DFT (LDA) run on LiMoP₂O₈ (space group P2₁/c, No. 14), under uniaxial strain of -4.5% in the [100] direction finished: maximum spin magnetic moment on a single atom = 0.769 Bohr magnetons
DFT-PBEsol run on AgBiCl₄, freestanding sheet finished: lattice parameter a = 3.970 Å, cell parameter along the b axis = 7.035 Å, avg. NN distance rNN = 2.689 Å, distance between the outermost atomic planes = 3.220 Å, d_min(Bi–first shell) = 2.684 Å, maximum distance from Bi to its first-shell neighbors = 2.742 Å
DFT-PBE run on tetragonal PbTiO₃ (space group P4mm, No. 99), -1.2% biaxial strain parallel to (001) (remark: doubtful: it relaxed to a cell whose proportions differ from the given one's by over 8%) finished: atomic volume = 14.1 Å³ per atom; vs experiment: unstrained PbTiO3 (P4mm): volume 12.62 Å³/atom (298 K, diffraction)
HSE06@PBE run on Ag₃AsSe₃ (space group R3c, No. 161) finished: computed energy band gap = 1.50 eV
DFT-PBE run on TiSi₃O₈ (space group C2, No. 5) finished: density = 2.066 g/cm^3, avg. NN distance rNN = 1.653 Å, lattice parameter a = 7.383 Å, cell parameter along the b axis = 7.628 Å, lattice constant c = 7.424 Å, lattice angle β of the conventional cell = 90.02 °
PBE+D3(BJ) run on BiOBr (space group P4/nmm), on the lattice of BiOCl finished: static εr = 30.2
r²SCAN+rVV10 run on Ba2SrTi3O9 (space group Pm), +1.2% biaxial strain in the (001) plane finished: electron effective mass m* = 0.66 m_0
PET-OMat-S (machine-learned potential) run on In₂Cu (space group P-3m1, No. 164) finished: E_f = 0.10 eV atom⁻¹
DFT-r2SCAN run on MgCdZn₂Si₂O₈ (space group C2, No. 5) finished: d_min(Cd–first shell) = 2.136 Å, maximum distance from Cd to its first-shell neighbors = 2.151 Å
SevenNet-0 (machine-learned potential) run on Zr4CN (space group P2/c) finished: Hill shear modulus = 49.07 GPa, Young's modulus (Voigt–Reuss–Hill average) = 133.2 GPa
RPBE run on MnSe (space group P6₃/mmc, No. 194), +1.2% biaxial strain parallel to (11-20) (remark: not the ground state) finished: magnetic moment = 2.02 μB per atom
GW (G0W0@PBEsol) run on beta-GaSe (space group P6₃/mmc, No. 194) finished: computed direct band gap = 1.692 eV; vs experiment: smallest direct gap 1.97 eV (powder, diffuse reflectance)
DFT-HSE06 run on ZrS₂, freestanding sheet finished: computed energy band gap = 2.02 eV
DFT-PBEsol run on WMoO₆ (space group Cmm2, No. 35), under uniaxial strain of +1.5% in the [001] direction (remark: doubtful) finished: harmonic average of the effective mass of holes over crystal directions = 1.654 m_0
DFT-PBE run on BaTiO₃ (space group Amm2, No. 38) finished: relative energy vs. the P4mm polymorph = -2.09 meV per atom
revPBE+D3(BJ) run on As2S3 (space group C2/m) finished: atomic volume = 19.4 Å³ per atom; vs experiment: As2S3 (P21/c): volume 23.38 Å³/atom (diffraction)
MACE-MPA-0 (machine-learned potential) run on Cs₆OI₄ (space group R-3c, No. 167) finished: E_f = -1.54 eV atom⁻¹
DFT-PBEsol run on TiTa₂NbC₄ (space group R3m, No. 160), -2% biaxial strain parallel to (0001) finished: computed energy band gap = 0.00 eV
DFT (LDA) run on K₂HgF₄ (space group I4/mmm, No. 139) finished: harmonic average of the effective mass of holes over crystal directions = 0.784 m_0
DFT (LDA) run on MnRu2Al (space group I4/mmm) finished: mean density of states in a window of roughly ±0.4 eV centred on EF = 0.477 states/eV per atom, maximum spin magnetic moment on a single atom = 2.309 Bohr magnetons
GFN1-xTB (tight binding) run on Al₃GaP₄ (space group P-43m, No. 215), +0.8% biaxial strain parallel to (111) finished: strain energy per atom = 1.136 meV per atom, mean in-plane stress (negative in compression) = 1.102 GPa
PBE+D3(BJ) run on CuInP₂Se₆ (space group P-31c, No. 163), +0.75% biaxial strain parallel to (0001) finished: εzz (z normal to the (0001) plane) = -0.435 %
PBE+U run on K2Mn8O17 (space group C2/m) finished: E_f = -1.76 eV atom⁻¹
DFT (LDA) run on GaAl3O6 (space group R-3) finished: computed energy band gap = 4.96 eV; vs experiment: GaAl3O6 (alloy, R-3c): band gap 7.88 eV (film, XPS energy-loss onset)
DFT-PBE run on α-KHF₂, under uniaxial strain of +0.75% in the [100] direction finished: atomic volume = 14.3 Å³ per atom; vs experiment: unstrained KHF2 (I4/mcm): volume 13.68 Å³/atom (diffraction)
DFT-PBEsol run on Pb2ZrTiO6 (space group Pmm2) finished: computed direct band gap = 2.241 eV
DFT-r2SCAN run on AgAlPt₂F₁₂ (space group P-1, No. 2) finished: E_f = -2.05 eV atom⁻¹
DFT-PBE run on ilmenite NiTiO3 (space group R-3), +2.4% uniaxial strain along [1-100] finished: maximum spin magnetic moment on a single atom = 1.529 Bohr magnetons, strain energy per atom = 3.756 meV per atom, uniaxial stress (+ tensile, − compressive) = 5.044 GPa; vs experiment: unstrained NiTiO3 (R-3): ordered moment 2.3 μB (for Ni, neutron diffraction)
DFT-PBE run on InAlSbAs (space group Pmm2) finished: Hill shear modulus = 26.58 GPa, Young's modulus (Voigt–Reuss–Hill average) = 67.41 GPa, νH = 0.268, empirical Vickers hardness estimate = 4.014 GPa, polycrystalline longitudinal sound velocity = 4.208 km s⁻¹, speed of sound (shear waves, polycrystal) = 2.369 km s⁻¹
LDA (VWN) run on ZrSnS₄ (space group Cmmm, No. 65) finished: mean density of states in a window of roughly ±0.2 eV centred on EF = 0.098 states/eV per atom
PBE+D3(BJ) run on MgZnGe₂O₆ (space group R3, No. 146), at the lattice parameters of MgZnSi₂O₆ finished: computed energy band gap = 3.93 eV
DFT-r2SCAN run on Sn₂PbSi₅ (space group Pm, No. 6) (remark: doubtful: it includes the strain energy of another functional's geometry) finished: E_f = 0.21 eV atom⁻¹